DFT results

[evGW@r2SCAN] Sc2BiSb5S12 [#1]: theoretical band gap = 2.9 eV
[evGW0@r2SCAN] Cd2SnSiAsSb3 [P1]: theoretical band gap = 0.5 eV
[LDA] YRhTe [#216], biaxially strained by -1.6% in the (111) plane: theoretical band gap = 0.5 eV
[r2SCAN] WMn2Pt [#123]: theoretical band gap = 0.0 eV
[HSE06] Nb3Rh [#225]: theoretical band gap = 0.0 eV [experiment: Nb3Rh (A15, Pm-3n): band gap = 0 eV (a metal, no gap)]
[r2SCAN+D3(BJ)] LiS8 [#2], at 6 gigapascals: theoretical band gap = 0.0 eV
[PBEsol] ordered Ge0.2Si0.8C [#119], constrained to the SnSi4C5 lattice: theoretical band gap = 1.3 eV
[r2SCAN+D3(BJ)] Hg2GeO4 [Fddd]: theoretical band gap = 1.5 eV
[HSE06+D3(BJ)] ordered Ti2Sn0.5Ge0.5AsTe2 [#121], at 1.5 gigapascals: theoretical band gap = 0.0 eV
[HSE06] GeSi7 [P-43m], -1.2% uniaxial strain along [111]: theoretical band gap = 0.9 eV
[HSEsol] Sb2GaN2As [#156]: theoretical band gap = 0.7 eV
[optB88-vdW+U] chalcopyrite copper gallium telluride [#122], uniaxial strain ε = +3% along [100]: theoretical band gap = 0.5 eV [experiment: unstrained CuGaTe2 (chalcopyrite, I-42d): band gap = 1.24 eV (direct)]
[PBEsol+SOC] Mn2FeSi [#123], constrained to the Mn2FeZn lattice: theoretical band gap = 0.0 eV
[GW (G0W0@r2SCAN)] CaMg2S3 [#71]: theoretical band gap = 4.9 eV
[RS-DDH] AgScSe2 [R-3m]: theoretical band gap = 1.9 eV
[HSE06] ZrNbGaC [P63mc]: theoretical band gap = 0.0 eV
[HSE06] TiTaCN [P31m]: theoretical band gap = 0.0 eV
[r2SCAN0] magnesium peroxide (MgO2) [#63]: theoretical band gap = 5.2 eV [experiment: MgO2 (Pa-3): optical gap = 4.41 eV (nanostructure, UV-Vis absorption)]
[HSE06] cuprous oxide (Cu2O) [#224]: theoretical band gap = 2.0 eV [experiment: band gap = 2.17 eV (300 K, direct)]
[HSE06] K2NiF2Br2 [#12] (remark: doubtful: two programs disagree under PBEsol): theoretical band gap = 4.1 eV
[r2SCAN+rVV10] LaNi2Ag3 [P6/mmm]: theoretical band gap = 0.0 eV
[HSE06] InGeCrF6 [#143]: theoretical band gap = 3.5 eV
[HSE06] LaAu2Sn2 [#11]: theoretical band gap = 0.0 eV
[r2SCAN] ordered Sr0.75Ca0.25RhSn [#107]: theoretical band gap = 0.0 eV
[HSE06] AgNa2YCl6 [#146]: theoretical band gap = 5.3 eV
[HSE06] Be3ZnS3Se [#160]: theoretical band gap = 2.5 eV
[DD-r2SCANH] ordered Mg0.5Zn0.5O [#123], at 5 gigapascals: theoretical band gap = 4.7 eV [experiment: Mg0.5Zn0.5O (alloy): band gap = 4.5 eV (film)]
[HSE12] CaBi2SnO6 [#146], uniaxial strain ε = -0.5% along [11-20]: theoretical band gap = 4.7 eV
[HISS+SOC] cadmium germanium phosphide (CdGeP2) [#115]: theoretical band gap = 0.7 eV [experiment: CdGeP2 (I-42d): band gap = 1.8 eV]
[RS-DDH] Sr2SSe [P4/mmm], -1.5% biaxial strain in the (110) plane: theoretical band gap = 3.5 eV
[LDA] ordered Ge0.5Sn2.5C [#156]: theoretical band gap = 0.0 eV
[HSE06] ZrRu2Ge [#225], constrained to the TiRu2Ge lattice: theoretical band gap = 0.7 eV